Formula & Symmetry & Case & lab value & Theory & Remark & Result \\
\hline
LiNbO3-type MnTiO₃ & - & (0001) plane strained biaxially by -0.8% & unstrained MnTiO3 (R-3): volume 10.89 Å³/atom (diffraction) & rigid-ion Morse (force field) & - & volume 10.6 Å³/atom \\
Sn₃CdS₃Te & R3m, rhombohedral & - & - & N12 & - & mean electron effective mass 0.74 m_e \\
Ta4Pd4AgAu3 & C2 & on the lattice of V4Pd4AgAu3 & - & PBEsol & - & density of states within about 0.4 eV of the Fermi level 0.424 states/eV per atom \\
Ga₄ZnPd₃Sr₂ & P4̄m2, tetragonal & - & - & r²SCAN & without LO-TO splitting & highest zone-center phonon frequency 192 cm-1 \\
AgRh₇ & Fm3̄m, cubic & - & - & HSEsol & - & calculated band gap 0.00 eV \\
CdPb₂SSe₂ & I4mm, tetragonal & (001) plane strained biaxially by +1.6%, remaining dimensions unchanged & - & HSE06 & - & calculated smallest direct gap 1.478 eV \\
Rh6SnPb & Cm & - & - & mBEEF & doubtful: it includes the strain energy of another functional's geometry & formation energy -0.13 eV/atom \\
Pb3Cd3S2Te4 & P4mm & - & - & r²SCAN & - & volume 29.4 Å³/atom \\
GaLiC & P6₃/mmc, hexagonal & - & - & LDA & - & mean electron effective mass 0.26 m_e \\
Sn₃PbAg₂Ca₂ & Cm, monoclinic & under 0.5 GPa & - & r²SCAN & - & lattice constant a 11.84 Å; lattice constant b 4.655 Å; lattice constant c 7.429 Å; density 7.008 g/cm³; mean distance to the nearest neighbour 2.956 Å; mean distance from the Pb site to its 7 nearest neighbours 3.131 Å \\
ordered In₀.₂₅Sc₀.₇₅N & R3m, rhombohedral & (0001) plane strained biaxially by +1.2% & - & SevenNet-l3i5 (machine-learned potential) & - & volume 15.2 Å³/atom \\
ordered Hg₀.₂Zn₀.₈S₀.₂Se₀.₈ & I4̄m2, tetragonal & - & - & PBEsol & - & formation energy -0.58 eV/atom \\
Nb5W4 & I4/mmm & -0.5% biaxial strain in the (001) plane & - & r²SCAN & - & volume 16.9 Å³/atom \\
ordered Ta₀.₁Nb₀.₉ & P4/mmm, tetragonal & (001) plane strained biaxially by +2% & - & PBEsol & - & mean in-plane stress, positive in tension 4.234 GPa \\
Tl₂GeSe₃ & P1̄, triclinic & (001) plane strained biaxially by +1.5%, remaining dimensions unchanged & - & HSE06 & doubtful & mean electron effective mass 0.44 m_e \\
RhNiAl2 & Fm-3m & - & - & MACE-MPA-0 (machine-learned potential) & - & volume 13.0 Å³/atom \\